- NbMoCo4 (F-43m, no. 216), under biaxial strain of -2.4% in the (001) plane: PBEsol calculated band gap 0.0 eV
- CdB2HfO6 (R-3, no. 148), +2.4% biaxial strain in (0001), no Poisson relaxation: HSE06@PBE calculated band gap 5.3 eV
- Cu7Zn (P2/m, no. 10), uniaxial strain ∥ [100]: -2%: r2SCAN calculated band gap 0.0 eV
- Al3BN4 (P-43m, no. 215), under biaxial strain of +2.4% in the (001) plane: GW (G0W0@PBEsol) calculated band gap 4.4 eV
- bismuth tantalate (BiTaO4) (Cmmm, no. 65): PW91 calculated band gap 2.0 eV; vs measured: BiTaO4 (phase not stated): band gap 2.7 eV
- PbS (Fm-3m), on the lattice of PbSe: GW (G0W0@LDA) calculated band gap 1.3 eV; vs measured: unstrained PbS (cubic, Fm-3m): band gap 0.41 eV (298 K)
- rhombohedral BaTiO3 (R3m): PBE calculated band gap 2.6 eV; vs measured: BaTiO3 (tetragonal, P4mm): band gap 3.3 eV
- YSbTeSe (R3m, no. 160): PBE calculated band gap 0.0 eV
- ordered Zr0.5Ti0.5O2 (I-4m2, no. 119), under biaxial strain of +2% in the (001) plane: HSE06 calculated band gap 3.6 eV; vs measured: unstrained Zr0.5Ti0.5O2 (alloy, Pbcn): band gap 3.65 eV (diffuse reflectance at room temperature)
- polar orthorhombic zirconium dioxide: GW (G0W0@PBE) calculated band gap 5.4 eV; vs measured: ZrO2 (phase not stated): band gap 5.8 eV (gate oxide)
- D03 Fe3Ge: r2SCAN calculated band gap 0.0 eV
- ordered Mg0.5Zn0.5O (R-3m, no. 166), -2.4% biaxial strain in (0001), no Poisson relaxation: PBE0@PBE calculated band gap 5.2 eV; vs measured: Mg0.5Zn0.5O (alloy): band gap 4.5 eV (film)
- AlB3N4 (Amm2, no. 38), at p = 1 GPa: LDA calculated band gap 2.2 eV
- ordered Ge0.0625Si0.9375 (P3m1, no. 156), +2.4% shear deformation between [0001] and [11-20]: PBEsol calculated band gap 0.2 eV
- BaPb7Zn4S12 (Pm, no. 6): HSE06@PBE calculated band gap 1.9 eV
- CuPt-ordered In0.5Ga0.5Sb (R3m, no. 160), uniaxial strain ∥ [11-20]: -1%: HSE06+SOC (remark: doubtful: the step to a band edge, which was taken from another method's bands, may not hold here) calculated band gap 0.0 eV; vs measured: unstrained In0.5Ga0.5Sb (alloy, F-43m): band gap 0.34 eV